Task: estimate the LDA result for a Zr dopant on a Nb site (Zr_Nb) (site 1 of 2) in Nb3Sb (P4_2/mmc, tetragonal) (doped at 1 in 24, biaxially strained by -2.4% in the (001) plane).
Answer: D(E) averaged from about 0.4 eV below to about 0.4 eV above EF 0.605 states/eV per atom

Task: estimate the PBEsol result for a Ga dopant on a Zn site (Ga_Zn) in kesterite copper zinc silicon selenide (1/4 substitution).
Answer: ΔE_sub 1.21 eV

Task: estimate the r2SCAN result for ReGe2 (C2/m, monoclinic).
Answer: calculated E_gap 0.00 eV

Q: What does SevenNet-0+D3(BJ) (machine-learned potential) give for ZnSn5O6 (Pmm2, orthorhombic)?
A: The formation energy is -1.34 eV/atom.

Task: estimate the rev-vdW-DF2 result for HfVS4 (P-3m1).
Answer: lattice parameter a 3.452 angstrom and c-axis length 11.37 angstrom

Task: estimate the PBE result for the (110) indium monotelluride surface (C2/m, monoclinic) (16.6 Å thick) (remark: doubtful: the gap is so narrow that the bands may be crossed or inverted).
Answer: calculated E_gap 0.14 eV
In experiments on bulk InTe (tetragonal TlSe-type, I4/mcm), the band gap is 0.4 eV (77 K, scanning tunnelling spectroscopy).

Q: What does PBEsol give for Si2GeN4 (Imma, orthorhombic)?
A: The volumetric mass density is 4.955 g/cm3, the nearest-neighbor distance averaged over all atoms is 1.827 angstrom, the lattice parameter a is 5.584 angstrom, the b is 5.605 angstrom, the c-axis length is 7.915 angstrom and the avg. distance from Ge to its 4 NNs is 1.958 angstrom.

Task: estimate the SCAN result for Te substituting for Br (13-fold site) in Pb2CO3Br2 (P4/mbm) (1 in 8) (remark: doubtful: it includes the strain energy of another functional's geometry).
Answer: ΔE_sub 2.84 eV

Task: estimate the LDA result for the (11-20) Sn2Mg2As3 surface (R3m, rhombohedral) (8.1 Å thick).
Answer: electron affinity (EA) 4.32 eV

Task: estimate the LDA result for beta-cobalt.
Answer: D(E) averaged from about 0.4 eV below to about 0.4 eV above EF 1.227 states/eV per atom, spin polarization around the Fermi energy -52.40 % and largest local magnetic moment (spin contribution) 1.635 μ_B
When Co (cubic close-packed (fcc), nanocrystalline, Fm-3m) is measured, the ordered moment is 1.8 μB (film, 21.6 nm, for Co, 300 K, SQUID magnetometry).

Q: What does PBE give for the (0001) Ni9PtFe2 surface (P-3m1, trigonal) (6.2 Å thick)?
A: The E_vac − EF is 5.05 eV.

Task: estimate the PBEsol result for an Al dopant on a Ge site (Al_Ge) in α-PbO2-type germania (1/8 substitution).
Answer: lattice parameter a 4.293 angstrom, b 5.359 angstrom, c-axis length 4.792 angstrom, mean dopant–neighbour distance over the 6 closest atoms 1.901 angstrom and ΔV/V (per-atom volumes) -0.167 %